First-principles data

According to PET-OMAD-S (machine-learned potential), LiAgPtSn (F-43m) has a bulk modulus of 107 GPa.
According to PET-MAD-S 1.6 (machine-learned potential), ZnCN2 (No. 166) has a bulk modulus of 119 GPa.
According to HISS, Hf4Al (No. 87) has a bulk modulus of 109 GPa.
According to EAM (force field), Co4Pd (Immm) has a bulk modulus of 175 GPa.
According to MACE-MPA-0 (machine-learned potential), ZrTeH2 (No. 160) has a bulk modulus of 88 GPa.
In experiments on Sb2Te3 (alpha, rhombohedral, R-3m), the bulk modulus is 36.1 GPa (powder, equation of state from earlier experiments). At the PET-OMat-S+D3(BJ) (machine-learned potential) level, Sb2Te3 (No. 62) shows a bulk modulus of 28 GPa.
At the SevenNet-0 (machine-learned potential) level, Mg2BeBN3 (No. 194) shows a bulk modulus of 120 GPa.
According to rVV10, ordered In0.75Ga0.25Te0.5Se0.5 (No. 160) has a bulk modulus of 26 GPa.
At the PET-OMat-S (machine-learned potential) level, GeSi3C3Sn (No. 8) shows a bulk modulus of 141 GPa.
At the PET-OMAD-S (machine-learned potential) level, Sc2RuNi (No. 123) shows a bulk modulus of 123 GPa.
According to MACE-MPA-0 (machine-learned potential), V2Cr2Mo (No. 38) has a bulk modulus of 262 GPa.
According to MACE-MPA-0 (machine-learned potential), TaRuNiCu (No. 119) has a bulk modulus of 236 GPa.
At the MEAM (force field) level, Cr3Co (No. 47) shows a bulk modulus of 191 GPa.
At the SevenNet-0 (machine-learned potential) level, ScPdGa (No. 63) shows a bulk modulus of 113 GPa.
At the HSE level, Sc3HgGa2 (No. 123) shows a bulk modulus of 84 GPa.
At the HSE level, LaGaOSeS (No. 11) shows a bulk modulus of 78 GPa.
According to PET-OMat-S (machine-learned potential), CsCdSbCl6 (P312) has a bulk modulus of 13 GPa.
According to PET-OMat-S (machine-learned potential), ordered YCoSi0.5Ge0.5 (No. 74) has a bulk modulus of 87 GPa.
At the MACE-MPA-0 (machine-learned potential) level, HfNb3Si2C6 (No. 156) shows a bulk modulus of 137 GPa.
According to PET-OMat-S (machine-learned potential), PbSiGe4 (No. 9) has a bulk modulus of 52 GPa.
According to vdW-DF2, CaAg2Se2 (No. 164) has a bulk modulus of 44 GPa.
According to GGA-PBEsol, Ti3TaCN3 (No. 123) has a bulk modulus of 311 GPa.
At the PET-OMAD-S+D3(BJ) (machine-learned potential) level, KLiMgTe2 (No. 156) shows a bulk modulus of 27 GPa.
At the GGA-PBEsol level, Ti3Co4Zn (No. 166) shows a bulk modulus of 188 GPa.